{"formula": "ordered In0.8Al0.2P", "sg": "#160", "case": "constrained to the In4AlAs5 lattice", "xc": "PBEsol0", "calculated minimum direct energy gap [eV]": 1.525, "measured": "In0.8Al0.2P (P63mc): band gap = 1.8 eV (nanostructure, 300 K, broad cathodoluminescence peak assigned to the shell)"}
{"formula": "cubic BaZrO3", "case": "+1% [111] uniaxial strain", "xc": "HSE06@PBE", "calculated minimum direct energy gap [eV]": 5.232, "measured": "unstrained BaZrO3 (cubic perovskite, Pm-3m): smallest direct gap = 4.86 eV (UV-visible transmittance)"}